Computed values

inverse Heusler Mn2CoGe [F-43m]; r2SCAN (remark: doubtful: the average over energy may be far from the value at the Fermi level itself, and can even change the other way); near-E_F spin polarization -35.98 %
VPd2 intermetallic [Immm, No. 71]; LDA; volume per atom 14 Å3/atom; vs experiment: volume 14.18 Å³/atom (diffraction)
CoNi3Ge2 [P4mm]; LDA (remark: doubtful: it includes the strain energy of another functional's geometry); formation energy per atom -0.2 eV/atom
silver scandium aluminum oxide (Ag2ScAlO4) [P2/c, No. 13], 2 + 2 superlattice; PBEsol; direction-averaged optical dielectric constant 6.185; directionally averaged long-wavelength refractive index 2.487